DFT results

[DFT-PBEsol] CGe8Sn(11-20) (space group R3m, No. 160), 7.9 Å thick film: surface energy per unit area = 0.7 J/m^2
[r2SCAN+D3(BJ)-ATM+SOC] MgZn2-type Ag2K, Hf_K, sublattice concentration 1/12: electronic DOS in a window of about ±0.4 eV centered on the Fermi energy = 0.368 states/eV per atom
[r2SCAN+D3(BJ)-ATM] F3HgNa(11-20) (space group R3c, No. 161), 5.9 Å thick film: EA = 4.6 eV
[DFT (LDA)] MnP2Rb2S6(010) (space group P2_1/c, No. 14), 12.2 Å thick film: ionization potential = 4.2 eV
[PET-OMat-S (machine-learned potential)] TaCo2Ga (space group Fm-3m): atomic volume = 13 Å³ per atom; vs experiment: volume 12.99 Å³/atom (diffraction)
[DFT-HSE06] MgRh4Zr3(11-20) (space group R-3m, No. 166), 11.4 Å thick film: electronic DOS in a window of about ±0.2 eV centered on the Fermi energy = 0.367 states/eV per atom
[DFT-HSE06] Hg3Te2S (space group C2): calculated electronic band gap = 1.1 eV
[PET-OMat-S (machine-learned potential)] Ir6Ti5V (space group Immm, No. 71) (remark: without LO-TO splitting): ω_max(Γ) = 317 cm-1
[DFT-r2SCAN] FeGaIrTi (space group F-43m, No. 216), Pd_Ir, sublattice concentration 1/8 (remark: doubtful): net spin magnetic moment per cell = 1.099 μB, largest atomic spin magnetic moment = 1.112 μB
[DFT-HSE06] CaGe2O5 (space group Pbam), Te substituting for Ge (6-fold site), 1 in 8: lattice constant a = 7.566 Å, length of lattice vector b = 8.350 Å, c-axis length = 5.798 Å, avg. dopant–NN distance (6 neighbors) = 2.134 Å, ΔV_atom/V_atom = 5.420 %
[vdW-DF] FeNiO6Sr2 (space group Fm-3m, No. 225), neutral Fe_Ni, 40-site supercell: largest atomic spin magnetic moment = 2.675 μB
[r2SCAN+rVV10] Ir3Ru (space group Pm-3m, No. 221), Fe_Ir, sublattice concentration 1/24: electronic DOS in a window of about ±0.4 eV centered on the Fermi energy = 0.852 states/eV per atom, spin polarization near the Fermi level = -0.89 %, largest atomic spin magnetic moment = 3.157 μB
[DFT-r2SCAN] Hf3Nb4Ta4Zr (space group Cm, No. 8): E_form = 0.1 eV atom⁻¹
[PBEsol+DMFT] hexagonal TeZn (space group P6_3mc, No. 186), Fe_Zn, 12.5% Fe doping: largest long-lived d-shell local moment in the paramagnetic state = 3.847 μB, maximum instantaneous local moment of a d shell = 3.874 μB
[PET-MAD-S 1.6 (machine-learned potential)] Mo7Ni (space group Im-3m, No. 229), neutral v_Ni, 32-atom simulation cell, Mo-rich chemical potentials: energy of formation = 2.8 eV
[DFT-PBEsol] AlCo2NiPt2(010) (space group C2/m, No. 12), 7.4 Å thick film: electronic DOS in a window of about ±0.2 eV centered on the Fermi energy = 1.161 states/eV per atom, spin polarization near the Fermi level = -57.50 %, largest atomic spin magnetic moment = 1.754 μB